r2SCAN+D3 gives scheelite-type BaMoO₄ a high-frequency dielectric constant of 3.41.

r2SCAN gives rhombohedral CsGeBr₃ a heat of formation of -1.24 eV atom⁻¹.

PBE+D3 predicts that AuCd-type MoPt has a cell length a of 4.460 Å, a length of lattice vector b of 2.722 Å and a unit cell dimension c of 4.919 Å. In experiments on it, a = 4.475, b = 2.729, c = 4.914 Å (on the paper's own axes).

revTPSS gives hexagonal YAlO₃ in P6₃/mmc a cell length a of 3.468 Å and a unit cell dimension c of 11.383 Å. Experimentally, it has a = 3.68, c = 10.52 Å (diffraction).

LDA gives Zn₃As₂ (zinc arsenide) in P4₂/nmc an average volume per atom of 19.2 Å³ per atom. In experiments on Zn3As2 (P42/nmc), the volume is 20.33 Å³/atom (diffraction).

HSE06+D3 predicts that AuCu3-type YPd₃ has a cell length a of 4.019 Å. In the lab, it shows a = 4.076 Å (ordered Cu3Au type).

r2SCAN with independent particles and r2SCAN's gap gives zinc-blende ZnS in F-43m (on the r2SCAN structure) a high-frequency dielectric constant of 5.63. As measured, it has an electronic permittivity of 5.105 (zincblende, polycrystal, CVD multispectral grade, high-frequency limit).

r2SCANh gives cubic Laves phase TaCo₂ a cell length a of 6.774 Å. Experiment gives it a = 6.761 Å (C15, 298 K).

BEEF-vdW predicts that HgIn2S4 in Fd-3m has a heat of formation of -0.43 eV atom⁻¹.

optB86b-vdW gives CsBi3Se5 in Pnma an average volume per atom of 32.5 Å³ per atom. In the lab, it shows a volume of 32.86 Å³/atom (293 K, diffraction).

HSE06 predicts that KPb2Cl5 in P21/c (remark: it relaxed far from the starting structure) has an average volume per atom of 28.7 Å³ per atom. When it is measured, the volume is 27.44 Å³/atom (diffraction).

r2SCAN+D3 gives Ba₂B₆O₉(OH)₄ in P2₁ an average volume per atom of 9.8 Å³ per atom. In experiments on Ba2B6O9(OH)4 (P21), the volume is 9.86 Å³/atom (296 K, diffraction).

HSEsol predicts that orthorhombic CuGeO₃ in Pmma (remark: in its own antiferromagnetic order) has a magnetic moment of 0.00 μB/atom.

DD-r2SCANH predicts that rock-salt PbSe in Fm3̄m (r2SCAN+rVV10 optimized structure) (remark: without spin–orbit coupling, which may invert its bands) has a calculated energy band gap of 0.80 eV. In the lab, it shows a band gap of 0.26 eV (295 K, optical absorption edge).

r2SCAN gives Mn3B4 in Immm a heat of formation of -0.37 eV atom⁻¹. In experiments on it, the formation enthalpy is -236.4 kJ/mol (orthorhombic, 298 K).

LDA gives full-Heusler Ni2HfSn in Fm-3m a longitudinal acoustic velocity (v_L) of 4.68 km/s, a shear sound velocity of 2.17 km/s and a θ_D of 294 K. Experiment gives Ni2HfSn (Fm-3m) a Debye temperature of 280 K (calorimetric, low-temperature specific heat).

revPBE+D3 predicts that CdCl2-type NiCl₂ in R3̄m (remark: D3 may have made this false) has a high-frequency dielectric constant of 5.24.

r2SCANh predicts that TaCl₄ (tantalum chloride) in C2/m has a calculated lowest direct bandgap of 2.14 eV.

r2SCAN0 predicts that eulytine (Bi₄Si₃O₁₂) has a calculated energy band gap of 6.53 eV. Experiment gives it an optical gap of 4.35 eV (single crystal, transmission cut-off wavelength).

rVV10 predicts that RbSb (rubidium antimonide) in P2₁2₁2₁ has a cell length a of 7.297 Å, a length of lattice vector b of 7.340 Å and a unit cell dimension c of 12.852 Å. Experimentally, it has a = 7.315, b = 7.197, c = 12.815 Å (on the paper's own axes).

revPBE+D3 predicts that Cr3B4 in Immm has an average volume per atom of 7.7 Å³ per atom. In experiments on it, the volume is 8.20 Å³/atom (diffraction).

vdW-DF2 gives berndtite (SnS₂) in P3̄m1 a cell length a of 3.832 Å and a unit cell dimension c of 6.063 Å. As measured, it has a = 3.639, c = 5.884 Å (CdI2 type).

AM05 gives paraelectric RbH₂PO₄ in I4̄2d an average volume per atom of 13.5 Å³ per atom. Measurements on RbH2PO4 (Fdd2) find a volume of 13.04 Å³/atom (diffraction).

PBEsol gives LiCaAlF6 in P-31c a bulk modulus B_0 of 70 GPa.

r2SCANh predicts that HoPO4 in I41/amd (remark: the highest polar mode's) has a long-wavelength transverse optical (TO) phonon frequency of 1079 cm⁻¹.

PET-OMat (a learned potential that was trained on PBE), at its own relaxed structure and not DFT's predicts that rock-salt ZrN has an average volume per atom of 12.1 Å³ per atom. Experimentally, it has a volume of 11.99 Å³/atom (diffraction).

rVV10 gives B2 YMg a stiffness matrix element C33 of 53.6 GPa, a stiffness matrix element C44 of 39.3 GPa and a stiffness matrix element C66 of 39.3 GPa. As measured, it has a C44 of 39 GPa.

optB86b-vdW predicts that Pt2Si in I4/mmm has a cell length a of 3.954 Å and a unit cell dimension c of 5.985 Å. In experiments on it, a = 3.948, c = 5.963 Å (diffraction).

HSE06 gives defect chalcopyrite CdIn₂Te₄ in I4̄ a calculated lowest direct bandgap of 1.69 eV. When CdIn2Te4 (I-4) is measured, the smallest direct gap is 1.25 eV (293 K, unpolarized, optical absorption).

HSE06, corrected for spin-orbit coupling gives kyawthuite (BiSbO₄) a calculated energy band gap of 4.06 eV.

PET-OMat (a learned potential that was trained on PBE), at its own relaxed structure and not DFT's predicts that L12 Pd₃Sn has an average volume per atom of 16.5 Å³ per atom. Experiment gives Pd3Sn (Pm-3m) a volume of 15.71 Å³/atom (diffraction).

HSEsol predicts that α-KNO₃ has a heat of formation of -1.06 eV atom⁻¹. As measured, KNO3 (Pnma) has a formation enthalpy of -494.5 kJ/mol, or -1.025 eV/atom (298.15 K, National Bureau of Standards evaluation of thermochemical measurements).